DFT results

We ran HSE06 hybrid DFT on Ni(OH)₂ in Pmn2₁ and found that its largest local moment is 1.71 Bohr magnetons, its J_s is 0.00 T and its energy gain of the FM state over the most stable alternative spin configuration is -22 meV per magnetic atom. When Ni(OH)2 (beta, brucite type, P-3m1) is measured, the ordered moment is 2 μB (powder, for Ni, neutron diffraction).